Computed values

| Compound | Symmetry | Case | Method | Remark | Result | experiment |
|---|---|---|---|---|---|---|
| GeSi$_{5}$ | Pmma | - | SevenNet-0 (machine-learned potential) | without LO-TO splitting | highest zone-center phonon 400 cm-1 | - |
| HgSiNP | P3m1 | - | rSCAN | - | formation energy 0.07 eV/atom | - |
| V$_{6}$CoCu | P$\bar{6}$m2 | - | WC | - | density of states within about 0.2 eV of the Fermi level 1.530 states/eV per atom; spin polarisation near the Fermi level 3.06 %; largest spin moment on one atom 0.637 μB | - |
| alpha-quartz SiO$_{2}$ | - | uniaxial [0001] strain of +3% | PBE | - | volume 13.8 Å³/atom | unstrained SiO2 (P3221): volume = 13.03 Å³/atom (diffraction) |
| V$_{4}$HfCN$_{4}$ | R3m | - | MACE-MPA-0 (machine-learned potential) | - | shear modulus (Hill average) 108.8 GPa; Young's modulus (Hill average) 285.3 GPa; elastic constant C11 371.3 GPa; elastic constant C12 160.3 GPa; elastic constant C13 192.2 GPa; elastic constant C33 446.6 GPa | - |
| Ge$_{3}$Si$_{3}$N$_{8}$ | Pm | - | PBEsol | - | hole mass (harmonic mean over directions) 1.205 m_e | - |
| TaNbC2 | R-3m | +1% uniaxial strain along [11-20] | PBE | - | density of states within about 0.2 eV of the Fermi level 0.340 states/eV per atom; mean Fermi velocity 7.527 10⁵ m/s; energy relative to the unstrained cell 1.826 meV/atom; uniaxial stress, positive in tension 5.050 GPa | - |
| Co$_{5}$Ni$_{2}$SiGe$_{3}$ | P$\bar{6}$m2 | at 12 GPa | r2SCAN | - | density of states within about 0.4 eV of the Fermi level 0.611 states/eV per atom; spin polarisation near the Fermi level -25.79 %; largest spin moment on one atom 1.128 μB | - |
| Ba$_{2}$ZrSnO$_{6}$ | P4/mmm | - | MACE-MPA-0 (machine-learned potential) | - | volume 15.0 Å³/atom | - |
| La$_{4}$Y$_{2}$O$_{9}$ | C2/m | (001) in-plane biaxial strain of -2.25% | r2SCAN | - | lattice constant a 13.42 Å; lattice constant b 3.761 Å; lattice constant c 9.019 Å; density 6.525 g/cm³; mean distance to the nearest neighbour 2.319 Å; shortest distance from La to its first shell of neighbours 2.329 Å | - |
| HfFe | P$\bar{6}$m2 | - | PBE | - | density of states within about 0.4 eV of the Fermi level 0.957 states/eV per atom; largest spin moment on one atom 1.452 μB | - |
| CaTeO$_{4}$ | Cmcm | - | PBEsol | - | lowest optical phonon at the zone centre (negative if imaginary) 34.96 cm⁻¹; mean electronic relative permittivity 3.471; long-wavelength refractive index (mean over directions) 1.863 | - |